Calculated properties

CaPdSi2Ge [I4mm] was studied in DFT-r2SCAN, where its formation enthalpy equals -0.5 eV per atom.
Within DFT-r2SCAN, NaLiAuF6 [P-31c, No. 163] (remark: doubtful: two programs disagree under PBEsol) is found to have a length of lattice vector c of 9.688 angstrom.
NbCu6Al5 [Cmmm, No. 65] was studied in SG4, where its near-Fermi-level density of states (DOS, window half-width ≈ 0.4 eV) equals 0.397 states/eV per atom.
Within r2SCAN+D3(BJ), C3H6N8 [P-1] is found to have a unit cell dimension a of 6.133 angstrom, a cell parameter along the b axis of 6.992 angstrom, a length of lattice vector c of 7.868 angstrom, a density ρ of 1.807 g/cm³, a mean nearest-neighbour distance of 1.165 angstrom and a shortest C–X distance (X in the first shell) of 1.306 angstrom.
CsMg3ZnPAs2 [Pmm2, No. 25] was studied in DFT-r2SCAN, where its effective mass of electrons equals 0.29 m₀.
NbZrW2C4 [P2/m, No. 10] (fixed HfZrW2C4 cell) was studied in PET-OMAD-S (machine-learned potential), where its bulk modulus B_0 equals 272 GPa.
Within DFT-PBEsol, Li10SiP2Se12 [P42mc, No. 105] is found to have a theoretical E_g of 1.3 eV.
Nb2Co2GeSi [Pmc21, No. 26] was studied in DFT (LDA) (remark: doubtful: the average over energy may be far from the value at the Fermi level itself, and can even change the other way), where its near-Fermi-level density of states (DOS, window half-width ≈ 0.4 eV) equals 0.591 states/eV per atom.
Cs2GeCl5Br [I4mm, No. 107] was studied in DD-RSH-CAM, where its theoretical minimum direct energy gap equals 4.801 eV.
Within MACE-MPA-0 (machine-learned potential), Mg2ZrNi4Ge [P4/mmm, No. 123] is found to have a wavenumber of the lowest-lying optical phonon at the Brillouin zone centre (negative if imaginary) of 81.02 1/cm.
Within MACE-MPA-0 (machine-learned potential), Zn3Al2O6 [R3m] is found to have a Voigt–Reuss–Hill shear modulus of 55.44 GPa, an E_Hill of 149.6 GPa, a single-crystal elastic constant C11 of 233.5 GPa, a single-crystal elastic constant C12 of 144.8 GPa, a single-crystal elastic constant C13 of 105.5 GPa and a single-crystal elastic constant C33 of 308.7 GPa.
TiCr2S6 [C2/m, No. 12] was studied in optB86b-vdW, where its theoretical E_g equals 0.0 eV.
Within r2SCAN+D3(BJ)-ATM, CuAgIrBr6 [R3, No. 146] (+2.4% isotropic strain within the (0001) plane) (remark: doubtful: the smearing may have much effect on the result) is found to have a spin polarization ratio near the Fermi energy of -73.27 % and a maximum spin magnetic moment on a single atom of 0.374 μB.
PdNiPtSi2 [Pmc21, No. 26] (ε_biax = +2.4% in the (100) plane, all other strains zero) was studied in rev-vdW-DF2, where its near-Fermi-level density of states (DOS, window half-width ≈ 0.2 eV) equals 0.180 states/eV per atom.
Within SevenNet-l3i5 (machine-learned potential), CrP [I41md, No. 109] is found to have a V/N of 12 Å³/atom. When CrP (Pnma) is measured, the volume is 12.47 Å³/atom (diffraction).
Within DFT-PBEsol, IrSbTe [Pmn21] is found to have a bulk modulus B_0 of 131 GPa.